Simulation summary

Q: What does r2SCAN+D4 give for monoclinic C2HgN2Se2 (space group C2/m) (keeping the C2HgN2S2 lattice)?
A: The calculated direct band gap is 2.396 eV.

As measured, CdAl2O4 (phase not stated) has a formation enthalpy of -458.8 kcal/mol (298 K).
Q: What does HSE06 hybrid DFT give for CdAl2O4 (space group R3m)?
A: The E_form is -2.49 eV per atom.

As measured, C28H16S2 (P21/c) has a volume of 10.14 Å³/atom (113 K, diffraction).
Q: What does PET-OMAD-S+D3(BJ) (machine-learned potential) give for C28H16S2 (space group P21/c)?
A: The V/N is 9.5 Å3/atom.

Q: What does DFT (PBEsol) give for orthorhombic VHf2TaSi4 (space group Pmmm) (P = 12 GPa)?
A: The DOS near E_F (about ±0.2 eV) is 0.468 states/eV per atom.

Task: estimate the r2SCAN meta-GGA result for orthorhombic Zr2CoNi (space group Amm2) ([001] axis strained uniaxially by -1%).
Answer: lattice parameter along the a axis 4.065 Å, b-axis length 3.254 Å, unit-cell edge length c 9.814 Å, ρ_calc 7.676 g/cm³, ⟨d_NN⟩ 2.642 Å and minimum first-shell distance around Zr 2.653 Å

Task: estimate the rigid-ion Morse (force field) result for orthorhombic Mg2GeO4 (space group Imma).
Answer: lowest ω_opt(Γ) (< 0 if imaginary) 150.9 1/cm

Q: What does DFT-LDA give for triclinic C24H12Br6 (space group P-1) (remark: doubtful: it includes the strain energy of another functional's geometry)?
A: The E_form is 0.10 eV per atom.

Q: What does r2SCAN+rVV10 give for trigonal Pt2NiCoAl6 (space group P3m1)?
A: The calculated bandgap is 0.00 eV.

Task: estimate the DSH result for hexagonal ordered Cs0.5Rb0.5LaO2 (space group P-6m2).
Answer: calculated bandgap 5.72 eV

Q: What does HSE06 hybrid DFT give for Sc4CoCu2Ga (space group R-3m) (-1.2% biaxial strain in the (10-10) plane)?
A: The V/N is 16.9 Å3/atom.

Task: estimate the r2SCAN meta-GGA result for rhombohedral Ni2ZrSnO6 (space group R3) ((0001)-layered antiferromagnetic order).
Answer: total magnetic moment per atom 0.00 μB per atom

Q: What does DFT (PBEsol) give for tetragonal Sn4HgSe5 (space group I4/mmm)?
A: The DOS near E_F (about ±0.2 eV) is 0.252 states/eV per atom.

Task: estimate the DFT (PBEsol) result for trigonal TaSi5CGe5 (space group P3m1).
Answer: V/N 19.8 Å3/atom

Q: What does TASK give for Mg3Pt3Zn2 (space group Immm) (+1% biaxial strain in the (001) plane)?
A: The DOS near E_F (about ±0.2 eV) is 0.226 states/eV per atom.

In the lab, Ba2IrO4 (I4/mmm) shows a band gap of 0.11 eV (film, 295 K, optical absorption edge).
Task: estimate the HSE06 hybrid DFT result for tetragonal Ba2IrO4 (space group I4/mmm) (biaxially strained by -0.8% in the (100) plane).
Answer: calculated bandgap 0.00 eV

Task: estimate the r2SCAN meta-GGA result for monoclinic MgCdHg4S6 (space group Cm) ([100] axis strained uniaxially by +0.8%).
Answer: calculated bandgap 0.75 eV